Within DFT (PBE), N₃NbTa₂ in No. 187 is found to have a mean atomic volume of 11 Å³/atom.

CoNi₆Pd in No. 166 (at 20 GPa) was studied in DFT (PBEsol), where its mean atomic volume equals 10 Å³/atom.

Within rigid-ion Morse (force field), ordered Ge₀.₂₅Si₀.₇₅O₂ in No. 12 (-1% biaxial strain in the (010) plane) is found to have a mean atomic volume of 9 Å³/atom.

Within DFT (PBEsol), K2CdZnAs2 in P-6m2 is found to have a mean atomic volume of 28 Å³/atom.

When SiO2 (P3121) is measured, the volume is 12.56 Å³/atom (diffraction). Within DFT (PBE), fluorite-type silica is found to have a mean atomic volume of 8 Å³/atom.

CoNiTe2 in R-3m was studied in vdW-DF, where its mean atomic volume equals 20 Å³/atom.

Within MACE-MPA-0 (machine-learned potential), HfO₆Sr₂Zr in No. 99 is found to have a mean atomic volume of 15 Å³/atom.

Within DFT (PBE), AuNi₃Sn₂ in No. 164 is found to have a mean atomic volume of 15 Å³/atom.

Within DFT (PBEsol), Ge3Si3N8 in Pm (-1.5% uniaxial strain along [100]) is found to have a mean atomic volume of 11 Å³/atom.

ordered Hf₀.₅Zr₀.₅N in No. 12 (C2/m order with 58% unlike pairs) was studied in DFT (PBE), where its mean atomic volume equals 12 Å³/atom.

AlGa₂P₃ in No. 44 was studied in PET-OMat-S+D3(BJ) (machine-learned potential), where its mean atomic volume equals 20 Å³/atom.

Ag₃Co₂CuSn₂ in No. 38 was studied in CHGNet 0.3.0 (machine-learned potential), where its mean atomic volume equals 17 Å³/atom.

BCTa₄ in No. 97 was studied in DFT (r2SCAN), where its mean atomic volume equals 13 Å³/atom.

Within DFT (PBE), C₄Ge₂Si₃Ta₃ in No. 156 (at 20 GPa) is found to have a mean atomic volume of 13 Å³/atom.

ordered Si₂.₅Ge₀.₅N₄ in No. 6 was studied in PET-OMat-S (machine-learned potential), where its mean atomic volume equals 11 Å³/atom.

Within DFT (PBE), Au₂Sb in No. 129 is found to have a mean atomic volume of 22 Å³/atom.